formula & space group & system & theory & remark & result & lab value \\
\hline
ScCu2GaO4 & P-3m1, No. 164 & - & DFT (r2SCAN) & without LO-TO splitting & top zone-centre optical mode 753 cm^-1 & - \\
HfSi & Pnma, No. 62 & lattice parameters set to TiSi values & SCAN & - & D(E) averaged from about 0.4 eV below to about 0.4 eV above E_F 0.206 states/eV per atom & - \\
1T-HfSe2 & P-3m1 & -1.5% uniaxial strain along [11-20] & rev-vdW-DF2 & without LO-TO splitting & top zone-centre optical mode 226 cm^-1 & - \\
zinc-blende HgSe & F-43m, No. 216 & (001)-plane biaxial strain: +2.4% & DFT (LDA) & - & computed bandgap 0.00 eV & unstrained HgSe (F-43m): band gap = 0.0 eV (zero-gap material) \\
Ba2AlNbO6 & P4/mmm, No. 123 & at p = 7.5 GPa & DFT-PBEsol & - & V/N 12.2 Å3/atom & - \\
Si5C4Ge & P3m1, No. 156 & - & rev-vdW-DF2 & - & V/N 12.6 Å3/atom & - \\
Au2GeS3 & Imm2, No. 44 & - & DFT (LDA) & doubtful: it includes the strain energy of another functional's geometry & formation enthalpy -0.11 eV atom⁻¹ & - \\
HfZr2Ti3N6 & P3m1 & - & DFT-PBE & - & V/N 10.8 Å3/atom & - \\
Sr4MoFe3O12 & P4/mmm & - & DFT-PBE & - & total magnetic moment per atom 0.52 μB/atom & - \\
PaN & Fm-3m, No. 225 & - & rev-vdW-DF2 & - & D(E) averaged from about 0.2 eV below to about 0.2 eV above E_F 0.644 states/eV per atom & - \\
MoSeTe & R3m & +1.5% shear strain between [1-100] and [0001] & SevenNet-0+D3(BJ) (machine-learned potential) & - & strain energy 0.171 meV per atom; shear stress 0.160 GPa & - \\
Hf3Si3N8 & C2 & - & revPBE & doubtful: it includes the strain energy of another functional's geometry & formation enthalpy -0.94 eV atom⁻¹ & - \\
hexagonal close-packed Ir & - & - & DFT-PBE & - & V/N 14.6 Å3/atom & Ir (Fm-3m): volume = 14.15 Å³/atom (diffraction) \\
GeBi2Te4 & R-3m & +1% biaxial strain in the (0001) plane & rev-vdW-DF2 & - & m_e* 0.12 m0 & - \\
NaMgAs & P4/nmm & -0.75% biaxial strain in the (001) plane & GW (G0W0@PBE) & - & computed bandgap 1.72 eV & - \\
rhombohedral Sb & R-3m, No. 166 & (0001)-plane biaxial strain: +2.25% & DFT (r2SCAN) & doubtful & D(E) averaged from about 0.2 eV below to about 0.2 eV above E_F 0.054 states/eV per atom & - \\